Calculated properties

Q: What does r2SCAN+rVV10 give for MgRh2As (Fm-3m)?
A: The maximum local moment m$_{max}$ is 0.47 μ_B, the magnetic polarization J is 0.20 T, the modulus of the electron spin polarization P(E$_F$) is 60 % and the energy change from FM to the most stable non-FM ordering is 28.2 meV per magnetic atom.

Q: What does DFT-PBE give for Mg2Ni2H (P4/mmm)?
A: The density ρ is 4.65 g cm⁻³, the decomposition energy (negative if stable) is 39 meV atom⁻¹, the E$_{coh}$ per atom is 3.13 eV per atom and the N(E$_F$) is 0.43 per eV per atom.

Q: What does DFT-r2SCAN give for O1-cobalt dioxide (non-spin-polarized)?
A: The ΔH$_f$ is -1.0 eV per atom.

Task: estimate the DFT-HSE06 result for hexagonal Mg3SSeTe (P6_3mc, #186).
Answer: calculated smallest direct gap 2.00 eV

Q: What does DFT-PBE give for VPd3B (Pm-3m)?
A: The net magnetization is 0.7 μ_B/atom.

Task: estimate the r2SCAN+U result for CsFeTiO4 (R32).
Answer: net magnetization 0.0 μ_B/atom

Task: estimate the DFT-r2SCAN result for CuSb$_3$Zr$_5$ (P6$_3$/mcm).
Answer: energy liberated on incorporation of F$_2$ 9.59 eV per molecule and gravimetric F$_2$ uptake in the first step 17.2 %

Q: What does DFT-r2SCAN give for indium selenoiodide (R3m)?
A: The ΔH$_f$ is -0.7 eV per atom.

Q: What does r2SCAN+U give for F$_9$Fr$_9$Mn$_2$O$_2$ (Imm2)?
A: The net magnetization is 0.0 μ_B/atom.

Task: estimate the r2SCAN+rVV10 result for AgIIn$_2$Te$_3$ (Cm).
Answer: calculated band gap 0.8 eV

Task: estimate the DFT-PBE result for Cr$_2$ScTe$_4$ (C2/m).
Answer: net magnetization 1.0 μ_B/atom

Q: What does DFT-r2SCAN give for Ba$_2$CuO$_8$P$_2$ (C2/m)?
A: The density ρ is 4.21 g cm⁻³, the decomposition energy (negative if stable) is -9 meV atom⁻¹ and the E$_{coh}$ per atom is 5.56 eV per atom.

Q: What does DFT-PBE give for aluminum antimonide (R-3m)?
A: The mean atomic volume is 31 Å^3/atom.
In the lab, AlSb (F-43m) shows a volume of 28.86 Å³/atom (diffraction).

Task: estimate the r2SCAN+D4 result for F$_4$O$_2$S$_2$ (Cmm2).
Answer: ΔH$_f$ -1.4 eV per atom

Q: What does DFT-r2SCAN give for GdRu$_4$Si$_3$V (P4/nmm)?
A: The mean atomic volume is 15 Å^3/atom.

Q: What does DD-r2SCANH with spin-orbit coupling give for K2AgBi (Cmcm)?
A: The calculated band gap is 1.4 eV.